Computed values

## VTaC₂ (space group P6̄m2)
DFT (PBE) results
volume per atom: 12.1 Å³/atom

## LiInO₂ (space group I4₁/amd), under biaxial strain of -1.2% in the (001) plane
DFT (PBE) results
volume per atom: 11.4 Å³/atom

## CuAl (space group P6̄m2), uniaxially strained by -1.5% along [0001]
EAM (force field) results
lowest zone-center optical phonon frequency (negative if imaginary): 160.6 cm-1

## Ta₃VO₁₀ (space group Pm), under biaxial strain of +1.2% in the (001) plane
DFT-LDA results
volume per atom: 13.2 Å³/atom

## Ba₂ZnAs₂ (space group Ibam)
DFT (PBEsol) results
volume per atom: 29.6 Å³/atom
experiment: volume 30.14 Å³/atom (200 K, diffraction)

## ZnGa₂Se₄ (space group I4̄), lattice fixed to that of ZnIn₂Se₄
PET-OMAD-S (machine-learned potential) results
bulk modulus B_0: 24 GPa
experiment: ZnGa2Se4 (defect stannite, I-42m): bulk modulus 47 GPa (powder, 300 K, high-pressure X-ray diffraction)

## Ba2ZrSnO6 (space group P4/mmm), +1% biaxial strain in the (001) plane
rigid-ion Morse (force field) results
remark: without LO-TO splitting
top zone-centre optical mode: 790 cm-1

## Ba2YTaF12 (space group C222)
BLYP results
remark: doubtful: it includes the strain energy of another functional's geometry
formation enthalpy: -3.84 eV atom⁻¹

## Hf3S5Te, sheet, +1.5% biaxial strain in its plane
HSE06@PBE results
calculated lowest direct band-gap energy E_dir: 2.460 eV

## MgNb₂O₆ (space group P4₂/mnm)
HSE06 hybrid DFT results
calculated band gap: 3.55 eV
experiment: MgNb2O6 (Pbcn): optical gap 4.2 eV (single crystal, 15 K, optical absorption edge)

## NiAgCu₂ (space group R3m)
DFT (PBE) results
density of states within about 0.2 eV of the Fermi energy: 0.571 states/eV per atom
⟨v_F⟩: 5.170 10⁵ m/s

## TiMo (space group Cmmm)
DFT-LDA results
volume per atom: 15.0 Å³/atom

## AlB₂N₂P (space group Cm)
DFT (PBEsol) results
volume per atom: 12.9 Å³/atom

## Ca₂ZrTiO₆ (space group P4/mmm)
MACE-MPA-0 (machine-learned potential) results
formation enthalpy: -3.20 eV atom⁻¹

## 2H-SiC, initial structure: wurtzite
PET-OMat-S (machine-learned potential) results
volume per atom: 10.5 Å³/atom
experiment: volume 10.34 Å³/atom (diffraction)

## Hf₂Ti₂C₃N (space group R3̄m)
PET-OMat-S (machine-learned potential) results
formation enthalpy: -1.17 eV atom⁻¹